First-principles data

| compound | symmetry | case | method | remark | highest-frequency Γ mode without LO–TO splitting [1/cm] | experiment |
|---|---|---|---|---|---|---|
| Sr5SSe4 | I4/mmm | - | MACE-MPA-0 (machine-learned potential) | without LO-TO splitting | 212 | - |
| 2H-SnS2 | - | uniaxial [11-20] strain of +2.4% | r²SCAN+D3(BJ) | without LO-TO splitting | 339 | unstrained SnS2 (P-3m1): highest zone-centre phonon 339 cm⁻¹ (single crystal, room-temperature far-infrared reflectivity) |